Within r²SCAN, Sc2AuZn (space group P4/mmm) is found to have a density of states within about 0.2 eV of the Fermi level of 0.443 states/eV per atom, a mean Fermi velocity of 4.340 10⁵ m/s, a Drude plasma energy (mean over directions) of 3.629 eV, a Drude plasma energy (in the basal plane) of 2.808 eV, a Drude plasma energy (along c) of 4.872 eV and a resistivity times mean free path, ρλ (mean over directions) of 19.65 10⁻¹⁶ Ω m².
W4SiC2P (space group No. 187) was studied in PBEsol, where its density of states within about 0.2 eV of the Fermi level equals 0.543 states/eV per atom, its shear modulus (Hill average) equals 87.71 GPa, its Young's modulus (Hill average) equals 236.0 GPa, its elastic constant C11 equals 349.4 GPa, its elastic constant C12 equals 138.1 GPa and its elastic constant C13 equals 251.2 GPa.
Within PBEsol, ScNbC2 (space group No. 166) (same cell size and shape as TiNbC2) is found to have a density of states within about 0.2 eV of the Fermi level of 0.151 states/eV per atom, a mean Fermi velocity of 5.319 10⁵ m/s, a Drude plasma energy (mean over directions) of 3.424 eV, a Drude plasma energy (in the basal plane) of 3.361 eV, a Drude plasma energy (along c) of 3.546 eV and a resistivity times mean free path, ρλ (mean over directions) of 25.51 10⁻¹⁶ Ω m².
La2NiCu3 (space group Pmm2) was studied in r²SCAN+rVV10, where its density of states within about 0.2 eV of the Fermi level equals 0.686 states/eV per atom.
Within PBEsol, FePdPt2 (space group No. 123) (+1.5% strain along [110], no Poisson relaxation) is found to have a density of states within about 0.2 eV of the Fermi level of 1.066 states/eV per atom, a mean Fermi velocity of 2.809 10⁵ m/s, a largest spin moment on one atom of 3.277 μB, an energy relative to the unstrained cell of 3.765 meV/atom and a uniaxial stress, positive in tension of 5.441 GPa.
WCuAl2 (space group No. 123) was studied in LDA, where its density of states within about 0.2 eV of the Fermi level equals 0.661 states/eV per atom and its mean Fermi velocity equals 3.497 10⁵ m/s.
V3Cu (space group No. 65) was studied in SCAN+rVV10, where its density of states within about 0.2 eV of the Fermi level equals 0.891 states/eV per atom and its mean Fermi velocity equals 3.401 10⁵ m/s.
Ca2LuS3 (space group No. 164) was studied in WC, where its density of states within about 0.2 eV of the Fermi level equals 0.206 states/eV per atom.
Within r²SCAN+SOC, Ag2SiSn (space group No. 123) (same cell size and shape as Ag2GaSn) is found to have a density of states within about 0.2 eV of the Fermi level of 0.337 states/eV per atom.
Within TM, MgCo2B2 (space group I4/mmm) is found to have a density of states within about 0.2 eV of the Fermi level of 0.288 states/eV per atom.
Co2Fe3 (space group No. 12) (biaxially strained by +2.4% in the (001) plane) was studied in PBEsol, where its density of states within about 0.2 eV of the Fermi level equals 0.797 states/eV per atom, its spin polarisation near the Fermi level equals -55.84 %, its largest spin moment on one atom equals 2.612 μB, its energy relative to the unstrained cell equals 16.67 meV/atom and its mean in-plane stress, positive in tension equals 9.733 GPa.
Cu3Te (space group Pm-3m) was studied in PBEsol, where its density of states within about 0.2 eV of the Fermi level equals 0.208 states/eV per atom, its mean Fermi velocity equals 9.521 10⁵ m/s, its Drude plasma energy (mean over directions) equals 6.462 eV and its resistivity times mean free path, ρλ (mean over directions) equals 13.16 10⁻¹⁶ Ω m².
Within BEEF-vdW, TaNbCSe2 (space group P3m1) is found to have a density of states within about 0.2 eV of the Fermi level of 0.202 states/eV per atom.
Zr2GeC (space group R3m) was studied in r²SCAN, where its density of states within about 0.2 eV of the Fermi level equals 0.436 states/eV per atom and its mean Fermi velocity equals 5.343 10⁵ m/s.
InAl2GaN2Sb2 (space group No. 6) was studied in r²SCAN+D3(BJ)+SOC, where its density of states within about 0.2 eV of the Fermi level equals 0.140 states/eV per atom.
Within HSE06, LaAuSi2 (space group R-3m) is found to have a density of states within about 0.2 eV of the Fermi level of 0.136 states/eV per atom.
Cu2STe (space group No. 160) was studied in HSE06, where its density of states within about 0.2 eV of the Fermi level equals 0.576 states/eV per atom.
Sr2Mg2SiGe (space group No. 99) (uniaxial [110] strain of -1.5%) was studied in SCAN, where its density of states within about 0.2 eV of the Fermi level equals 0.052 states/eV per atom, its energy relative to the unstrained cell equals 1.613 meV/atom and its uniaxial stress, positive in tension equals -1.340 GPa.
Within HSE06, Ni2GaZn (space group No. 194) is found to have a density of states within about 0.2 eV of the Fermi level of 0.453 states/eV per atom.
gallium arsenide (space group No. 194) was studied in LDA, where its density of states within about 0.2 eV of the Fermi level equals 0.416 states/eV per atom.
Within HSE06, SrIn5 (space group No. 191) is found to have a density of states within about 0.2 eV of the Fermi level of 0.482 states/eV per atom.
1T-PdSe2 (space group P-3m1) (at 5 GPa) was studied in HSE12s, where its density of states within about 0.2 eV of the Fermi level equals 0.306 states/eV per atom.
MgNiO2 (space group No. 141) was studied in PBEsol (remark: not the ground state), where its density of states within about 0.2 eV of the Fermi level equals 0.270 states/eV per atom, its spin polarisation near the Fermi level equals -24.76 %, its shear modulus (Hill average) equals 97.35 GPa, its Young's modulus (Hill average) equals 247.2 GPa, its elastic constant C11 equals 309.5 GPa and its elastic constant C12 equals 111.1 GPa.
Within r²SCAN, Rh6SnSb (space group No. 225) is found to have a density of states within about 0.2 eV of the Fermi level of 0.835 states/eV per atom.
Within LDA, TiWN2 (space group No. 187) is found to have a density of states within about 0.2 eV of the Fermi level of 0.431 states/eV per atom and a mean Fermi velocity of 5.350 10⁵ m/s.
Within AM05, beta1-Cu3Al (space group No. 225) (uniaxial [001] strain of +2%) is found to have a density of states within about 0.2 eV of the Fermi level of 0.265 states/eV per atom and a mean Fermi velocity of 11.84 10⁵ m/s.
Within v2-sregTM, Ag2Cu3Zn (space group No. 123) is found to have a density of states within about 0.2 eV of the Fermi level of 0.295 states/eV per atom.
Within PBEsol, Ti3CuAl2 (space group No. 156) is found to have a density of states within about 0.2 eV of the Fermi level of 0.969 states/eV per atom, a shear modulus (Hill average) of 25.29 GPa, a Young's modulus (Hill average) of 70.51 GPa, an elastic constant C11 of 125.7 GPa, an elastic constant C12 of 106.9 GPa and an elastic constant C13 of 81.58 GPa.
Within HSE06, AgCo2Al3 (space group No. 123) is found to have a density of states within about 0.2 eV of the Fermi level of 0.283 states/eV per atom.
Within GW (G0W0@PBE), TiTaMnNi (space group No. 216) (biaxially strained by +1% in the (001) plane) is found to have a density of states within about 0.2 eV of the Fermi level of 1.220 states/eV per atom and a mean Fermi velocity of 2.471 10⁵ m/s.
Nb2VRh (space group No. 123) (biaxially strained by +4.5% in the (001) plane) was studied in PBEsol, where its density of states within about 0.2 eV of the Fermi level equals 0.971 states/eV per atom, its mean Fermi velocity equals 3.033 10⁵ m/s, its energy relative to the unstrained cell equals 56.72 meV/atom and its mean in-plane stress, positive in tension equals 12.32 GPa.
Within GAM, sodium nickel oxide (space group No. 14) is found to have a density of states within about 0.2 eV of the Fermi level of 0.220 states/eV per atom, a spin polarisation near the Fermi level of 99.27 % and a largest spin moment on one atom of 0.702 μB. Experiment gives NaNiO2 (monoclinic Jahn-Teller distorted layered structure, C2/m) an ordered moment of 1 μB (powder, for Ni, neutron diffraction).